Co2CuSnGe in Pmma, orthorhombic by r²SCAN+rVV10 => maximum magnetic moment on an individual atom 0.88 μ_B, magnetization 0.18 T, magnitude of the spin polarization at the Fermi level 1 %, E(lowest non-FM order) − E(FM) 4 meV per magnetic atom
ordered MgTe0.2Se0.8 in I-4, tetragonal by the study of doping limits (r²SCAN, against HSE06's band edges) => E_pin(p-type) − E_VBM 0.55 eV, n-type doping limit (E_CBM − E_F) -0.614 eV
Zr2N in Pmmn, orthorhombic by DFT-r2SCAN => bulk modulus B_0 156 GPa
OsGa3 in P42/mnm, tetragonal by DFT-r2SCAN => formation energy per atom -0.29 eV atom⁻¹ [measured: formation enthalpy -110 kJ/mol (298 K, direct synthesis calorimetry)]
EuRuIn5 in P4/mmm, tetragonal by DFT-r2SCAN => crystal density 8.32 g/cm³, E_compound − E_competing phases 42 meV atom⁻¹, cohesive energy (E_coh) 3.30 eV atom⁻¹, electronic density of states at the Fermi level N(E_F) 0.56 per eV per atom
Sr6Ru3O14 in P3, trigonal by DFT-HSE06 => computed band gap 1.14 eV
Nb4ZnSi in P4/mcc, (201) surface by DFT-r2SCAN => workfunction 3.94 eV
Cd2SiS4 in I-42m, tetragonal by DFT-HSE06 => magnetic moment 0.00 μ_B/atom
HgZn3Te4 in I-42m by DD-r²SCANH with spin-orbit coupling => smallest vertical gap relative to the band gap E_g, both from DD-r2SCANH 0.00 eV
Tb2Ir2Be in C2/c, (11-1) surface by DFT-r2SCAN => surface energy γ 1.32 J/m2
PrMg8Zn4 in I4/mmm, tetragonal by DFT-r2SCAN => crystal density 3.79 g/cm³, E_compound − E_competing phases -7 meV atom⁻¹, electronic density of states at the Fermi level N(E_F) 0.29 per eV per atom
β-SnB4O7 by DFT-HSE06 => magnetic moment 0.00 μ_B/atom
Ba2CaPd3O6 in Fmmm, orthorhombic by DFT-r2SCAN => crystal density 6.42 g/cm³, E_compound − E_competing phases -11 meV atom⁻¹, cohesive energy (E_coh) 4.84 eV atom⁻¹
Ba24Mn7TaO40 in I-4m2, tetragonal by r²SCAN+U (remark: the magnetic order is undecided) => magnetic moment 0.06 μ_B/atom
LaSnSe3 in P21/c, monoclinic, (001) facet by r²SCAN+rVV10 => surface energy γ 0.39 J/m2
InGa3Sb4 in P-43m, (310) surface by r²SCAN+rVV10 => surface energy γ 0.71 J/m2
CsCl-type CoSi in Pm-3m, cubic by DFT-r2SCAN => cell volume per atom 10.6 Å³ per atom
LaPdCu in P-62m by DFT-r2SCAN => computed band gap 0.00 eV
SrPd5 in P6/mmm, hexagonal, (10-10) facet by DFT-r2SCAN => surface energy γ 1.36 J/m2
Ni6AlGe in P4/mmm by DFT-r2SCAN => maximum magnetic moment on an individual atom 0.33 μ_B, magnetization 0.17 T, magnitude of the spin polarization at the Fermi level 73 %, E(lowest non-FM order) − E(FM) 12 meV per magnetic atom
spinel HgAl2S4, (110) facet by DFT-r2SCAN => surface energy γ 0.55 J/m2
MnVO4 in C2/c, monoclinic, neutral manganese vacancy (Vac_Mn), in the manganese-rich limit by r²SCAN+U => E_f 6.90 eV
ordered Rb0.75Na0.25NbP2O8 in P1, triclinic by DFT-HSE06 => magnetic moment 0.00 μ_B/atom
B3 ZnO, without spin polarization by DFT-r2SCAN => crystal density 5.73 g/cm³, cohesive energy (E_coh) 3.78 eV atom⁻¹ [measured: ZnO (P63mc): cohesive energy 3.77 eV per atom; ZnO (zincite, P63mc): density 5.6 g/cm³]